Co3PtCu in R3m, at 7.5 GPa by r2SCAN meta-GGA → net magnetic moment μ 1.13 μ_B/atom
AgInSeTe in R3m, -1.2% biaxial strain in the (0001) plane by HSE06 hybrid DFT → electronic DOS in a window of about ±0.2 eV centered on the Fermi energy 0.164 states/eV per atom, avg. Fermi velocity vF 4.005 10⁵ m/s
GeHg3O4 in P1, +1.5% biaxial strain in the (100) plane, other dimensions held by TASK → calculated band gap Eg 2.62 eV
hexagonal niobium disilicide by r2SCAN meta-GGA → mean atomic volume 14.5 Å^3/atom; vs experiment: volume = 14.60 Å³/atom (diffraction)
C5Ge3Sn4 in P3m1 by PET-OMat-S (machine-learned potential) → heat of formation 0.81 eV per atom
zirconium disulphide, freestanding sheet by DFT-LDA → CBM depth below vacuum 5.54 eV
KTlAu2I4 in I222, -3.6% biaxial strain in the (010) plane by LAK (remark: doubtful) → conduction-band effective mass 0.68 m₀
MoSi3Ti4 in Cmmm by DFT-LDA (remark: doubtful: it includes the strain energy of another functional's geometry) → heat of formation -0.60 eV per atom
stannite Cu2CdSnSe4 in I-42m, +4.5% shear strain between [100] and [001] by HSE06 hybrid DFT → calculated direct gap Eg,dir 0.545 eV; vs experiment: unstrained Cu2CdSnSe4 (stannite, I-42m): band gap = 0.94 eV (300 K, direct, average or recommended value)
Ta5Mo in P-3m1 by EAM (force field) → modulus of rigidity (Hill average) 75.11 GPa, aggregate Young's modulus Y (VRH) 200.6 GPa, C11 312.4 GPa, C12 154.6 GPa, C13 142.2 GPa, C33 321.6 GPa
F4SbTl in C2 by GGA-PBEsol → total (electronic + ionic) dielectric constant 12.1
C6Si3SnTa2 in P1, on the lattice of Ge2SnSi3C6 by optB88-vdW → calculated band gap Eg 0.00 eV
rutile molybdenum(IV) oxide, +0.75% biaxial strain in the (110) plane by GGA-PBEsol → mean atomic volume 11.4 Å^3/atom; vs experiment: unstrained MoO2 (P42/mnm): volume = 11.02 Å³/atom (diffraction)
WNiP in P-62m, -3.6% uniaxial strain along [0001], other dimensions held by GGA-PBEsol → electronic DOS in a window of about ±0.2 eV centered on the Fermi energy 0.655 states/eV per atom, total energy per atom referenced to zero strain 18.76 meV/atom, stress along the uniaxial loading direction (positive for tension) -13.99 GPa
Ag2O4Sc in I41/a, +2% biaxial strain in the (001) plane by GGA-PBEsol → total energy per atom referenced to zero strain 6.886 meV/atom, average in-plane normal stress (+ tensile, − compressive) 5.017 GPa
Ni3Co4Ag in Cm by GGA-PBEsol → mean atomic volume 11.2 Å^3/atom
CdGeK2 in Cmcm, on the lattice of K2CdSn by SevenNet-0 (machine-learned potential) → modulus of rigidity (Hill average) 5.15 GPa, aggregate Young's modulus Y (VRH) 12.62 GPa, Voigt-Reuss-Hill Poisson ratio ν_VRH 0.226, polycrystalline longitudinal elastic wave velocity vl 2.267 km/s, polycrystalline transverse sound velocity 1.349 km/s, Debye temperature from elastic constants 131.5 K
BaIrK2O4 in I-4m2, -1% biaxial strain in the (001) plane by HSE06 hybrid DFT → mean atomic volume 17.5 Å^3/atom
C10H8Br2Fe in P21, at 3 GPa by SCAN+rVV10 → mean atomic volume 9.7 Å^3/atom; vs experiment: C10H8Br2Fe (P21) at ambient pressure: volume = 11.53 Å³/atom (100 K, diffraction)
Mg2ScVO6 in R3 by r2SCAN meta-GGA → mean atomic volume 10.4 Å^3/atom
AlNi2Sc3 in P4/mmm by HSE06 hybrid DFT → calculated band gap Eg 0.00 eV
seleninyl difluoride in P21/m by HSE06+BSE → ground-state direct-exciton binding energy 3.308 eV, excitation energy of the lowest-lying bright excitonic state 2.458 eV
chromium disilicide in P4/mmm by r2SCAN meta-GGA (remark: not the ground state) → polycrystalline longitudinal elastic wave velocity vl 8.396 km/s, polycrystalline transverse sound velocity 5.045 km/s, Debye temperature from elastic constants 696.6 K; vs experiment: CrSi2 (P6222): Debye temperature = 793 K (single crystal, from elastic constants, from the single-crystal elastic constants of Nakamura)
H12O9TeZn in R3 by GGA-PBEsol (remark: without LO-TO splitting) → highest Γ-point phonon frequency 3095 cm^-1